First-principles data

formula  space group  case  theory  result  experiment
CdCl2-type cobalt dichloride  -  -  r2SCAN+D4  volume 21 Å³ per atom  volume 21.09 Å³/atom (diffraction)
ScMn2 Laves phase  -  -  LAK  lattice constant a 5.453 Å; lattice constant c 8.760 Å  a = 5.03, c = 8.19 Å (MgZn2 type (C14))
niobium iron antimonide (NbFeSb)  F-43m  -  DFT (LDA)  lattice constant a 5.846 Å  a = 5.953 Å (polycrystal, X-ray diffraction)
orthorhombic germanium monosulfide  -  r2SCAN+rVV10 optimized structure  PBE0  theoretical band gap 2.3 eV  band gap 1.59 eV (single crystal, room-temperature absorption)